DFT results

The (010) surface of SnSiO4 (Cmmm) (6.5 Å film) was studied in DFT (PBE), where its ionisation energy equals 7.51 eV. Sc_In (site 3 of 3) in In₃GaAl₂N₆ (P3m1) (1 in every 9 substituted) was studied in DFT (LDA) (remark: doubtful: it includes the strain energy of another functional's geometry), where its substitutional energy equals -3.77 eV. Within DFT (LDA), a (110)-oriented film of cerium monotelluride (around 8 angstroms thick, outermost cerium swapped out for lanthanum) is found to have a mean nearest-neighbor separation of 3.225 Å, a separation of the outermost nuclei along the surface normal of 5.507 Å and a shortest interatomic distance between a substituted site and the remainder of the film of 3.194 Å. Mo₂S₂SeTe (P3m1) was studied in PBE0, where its computed widest gap in the density of states around E_F equals 1.581 eV and its computed electronic gap between occupied and empty levels equals 1.581 eV. TiAu₂(001) (I4/mmm) (film 12.7 angstroms in thickness) was studied in DFT (PBEsol), where its magnetic moment per atom equals 0.10 μB per atom. Within rSCAN, NaLiTaNbO₆ (R3) (remark: doubtful: it includes the strain energy of another functional's geometry) is found to have a formation energy referenced to the R3 phases of NaLiNb₂O₆ and NaLiTa₂O₆ of 2.452 meV atom⁻¹. Within DFT (PBEsol), a free-standing 2D crystal of ordered W₀.₅Mo₀.₅S₂ is found to have an a of 3.144 Å, a cell parameter along the b axis of 5.446 Å and a separation of the outermost nuclei along the surface normal of 3.124 Å. Within revTPSS, hafnium orthosilicate(100) (P4̄2₁m) (film 9.0 angstroms in thickness) (remark: doubtful: it includes the strain energy of another functional's geometry) is found to have a surface energy γ of 0.55 J/m². Within DFT (PBE), YSc₂In₂N₅ (I4mm) is found to have a second-order elastic constant C13 of 117.3 GPa, a second-order elastic constant C33 of 256.0 GPa, a second-order elastic constant C44 of 118.9 GPa, a ν (Hill average) of 0.240, a longitudinal wave velocity of the polycrystalline aggregate of 7.089 km/s and a polycrystalline transverse sound velocity of 4.145 km/s. YInAl₂O₆ (R3) was studied in DFT (PBEsol), where its volume per atom equals 10.9 Å^3/atom. A (100)-oriented film of Na₃Sn (approximately 10 Å thick) was studied in DFT (PBEsol), where its E_vac − E_F equals 2.96 eV. Within PW91, Nb_Hf (next to 1 S and 5 Se) in a sheet of Hf₂ZrS₂Se₄ (1 in every 6 substituted) is found to have an E_vac − E_F of 5.36 eV. Ta_Nb in TiNbN₂ (I4₁/amd) (25% Ta-doped) was studied in DFT (PBEsol), where its near-Fermi-level density of states (DOS, window half-width ≈ 0.4 eV) equals 0.452 states/eV per atom. A free-standing 2D crystal of BiSb₃Se₃Te₃ was studied in PBEsol+D3(BJ) (remark: doubtful), where its ionisation energy equals 5.00 eV. Within DFT (r2SCAN), MoB-type tungsten monoboride is found to have a volume per atom of 10.4 Å^3/atom. When WB (I41/amd) is measured, the volume is 10.27 Å³/atom (diffraction). tetragonal BTO was studied in PET-MAD-S 1.6+D3(BJ) (machine-learned potential), where its volume per atom equals 12.8 Å^3/atom. In the lab, BaTiO3 (P4mm) shows a volume of 12.86 Å³/atom (diffraction).